First-principles data

According to DFT-r2SCAN, spinel HgAl2S4 has a cell volume per atom of 19.6 Å^3/atom. When HgAl2S4 (I-4) is measured, the volume is 22.07 Å³/atom (diffraction). At the r2SCAN+rVV10 level, MnSeS (F-43m, no. 216) shows a cell volume per atom of 19.5 Å^3/atom. According to DFT-r2SCAN, Lu2Ni3P4 (P-4m2, no. 115) has a mass per unit volume of 8.25 g cm⁻³, a ΔE vs. competing phases of 14 meV atom⁻¹, a cohesive energy of 5.09 eV per atom and a N(EF) of 0.29 per eV per atom. At the DFT-r2SCAN level, Li3Ga2 (R-3m, no. 166) shows a formation energy from the elements of -0.35 eV per atom. At the DFT-r2SCAN level, Yb3AsN (Pm-3m, no. 221) shows a mass per unit volume of 9.91 g cm⁻³, a cohesive energy of 4.03 eV per atom and a N(EF) of 0.77 per eV per atom. According to DFT-r2SCAN, SrIrPtSnSi (P4/nmm, no. 129) has a formation energy from the elements of -0.90 eV per atom. At the DFT-r2SCAN level, CaNiC (P42/mmc) shows a net magnetic moment μ of 0.00 μB/atom. According to r2SCAN+U, Ag3Mn2F7 (I4/mmm, no. 139) has a net magnetic moment μ of 0.00 μB/atom. At the PBEsol+DMFT at 600 K, paramagnetic level, Y2V2O3Se2 (I4/mmm) (double counting: following, kelvin: 600) shows a DMFT band gap in the paramagnetic phase of 0.8 eV, a largest long-time local moment (z component, paramagnetic DMFT) of 2.7 μ_B and a maximum DMFT instantaneous local moment √⟨m_z²⟩ of 2.90 μ_B. At the DFT-r2SCAN level, Ir5Si3 (Pbam, no. 55) shows a mass per unit volume of 15.83 g cm⁻³, a ΔE vs. competing phases of 110 meV atom⁻¹, a cohesive energy of 6.73 eV per atom and a N(EF) of 0.31 per eV per atom. At the r2SCAN+rVV10 level, ZnSn2Cl6 (P2/c, no. 13) shows a formation energy from the elements of -1.25 eV per atom. At the r2SCAN+U level, MnVF4 (P2_1/c, no. 14) shows a theoretical direct band gap of 2.22 eV.